Calculated properties

| compound | symmetry | system | theory | remark | result | lab value |
|---|---|---|---|---|---|---|
| CaTlSbCl6 | P312 | - | r2SCAN meta-GGA | - | average volume per atom 33 Å³/atom | - |
| Al3 Cu2 Ir2 Pt1 | Cmm2 | - | DFT-LDA | - | E_f -0.5 eV atom⁻¹ | - |
| SnPb2O4 | P1 | +4.5% biaxial strain in the (001) plane, other dimensions held | r2SCAN+SOC | - | theoretical Eg^dir 2.123 eV | - |
| Mg1 O3 Zn2 | I4̄m2 | at 8 GPa | DD-RSH-CAM | - | theoretical Eg^dir 4.924 eV | Mg1 O3 Zn2 (alloy, P63mc): band gap = 3.99 eV (film, optical transmission) |
| Ca1 Nb2 O6 | C2/m | -1% biaxial strain in the (001) plane | r2SCAN meta-GGA | - | maximum first-shell O–neighbour separation r_max 2.231 Å; (001) out-of-plane strain 1.015 % | - |
| AlPbTe3 | P-31m | - | rev-vdW-DF2 | - | E_f -0.2 eV atom⁻¹ | - |
| Hf1 Li1 Ni1 | I4mm | - | DFT (PBEsol) | - | average DOS within approximately ±0.2 eV of the Fermi level 0.491 states/eV per atom; average vF 3.579 10⁵ m/s; modulus of rigidity (Hill average) 37.73 GPa; Hill-averaged Young's modulus 98.23 GPa; C11 136.1 GPa; C12 89.39 GPa | - |
| N1 Pd1 V2 | R3̄m | - | HSE12+SOC | - | theoretical band-gap energy 0.0 eV | - |
| C3 O1 Ta4 | Pm3̄m | - | DFT-LDA | - | average DOS within approximately ±0.4 eV of the Fermi level 0.398 states/eV per atom | - |
| Hf2 Pt6 Sr3 Ti1 | Cmmm | - | r2SCAN meta-GGA | - | E_f -0.9 eV atom⁻¹ | - |
| Ag1 Zn1 Zr4 | P4/mmm | - | MACE-MPA-0 (machine-learned potential) | - | K0 100 GPa | - |
| Pd1 Rh2 Zn3 | P4/mmm | - | HSE12s | without LO-TO splitting | ω_max(Γ) 222 cm-1 | - |
| Mg2Pd3Sb | P-3m1 | - | PET-OMat-S (machine-learned potential) | - | K0 101 GPa | - |
| TaNb2MoCo2 | Fmm2 | - | DFT (PBEsol) | - | average volume per atom 15 Å³/atom | - |
| RuSi | Pnma | - | r2SCAN meta-GGA | - | average volume per atom 13 Å³/atom | - |
| CdAlSbSe | R3m | - | revTPSS | doubtful: it includes the strain energy of another functional's geometry | E_f -0.4 eV atom⁻¹ | - |
| Al8 Ni1 Sc2 | P4/mmm | - | r2SCAN meta-GGA | - | E_f -0.5 eV atom⁻¹ | - |
| Al2 Ni1 Rh1 | Cmmm | - | optPBE-vdW | - | average DOS within approximately ±0.2 eV of the Fermi level 0.533 states/eV per atom; average vF 5.135 10⁵ m/s | - |
| Au5 Sn1 | P1̄ | - | HSE06 hybrid DFT | - | average volume per atom 18 Å³/atom | Au5 Sn1 (R32): volume = 17.88 Å³/atom (diffraction) |
| Cs2Rb2Au2AsP | Pm | - | DFT (PBEsol) | doubtful | electron effective mass 0.43 m_0 | - |
| Ni1 V1 | P4/mmm | - | SOGGA11 | without LO-TO splitting | ω_max(Γ) 254 cm-1 | - |
| F2 Fr1 K1 | R3̄m | -3.6% biaxial strain in the (0001) plane, other dimensions held | DFT (PBEsol) | without LO-TO splitting | ω_max(Γ) 265 cm-1 | - |
| AlGeTe3 | P-31m | on the lattice of AlSiTe3 | optPBE-vdW | - | theoretical Eg^dir 1.020 eV | - |
| Cs1 H4 N2 Na1 | Pm | - | PET-OMAD-S (machine-learned potential) | - | lowest zone-center optical phonon frequency (negative if imaginary) -348.8 cm-1 | - |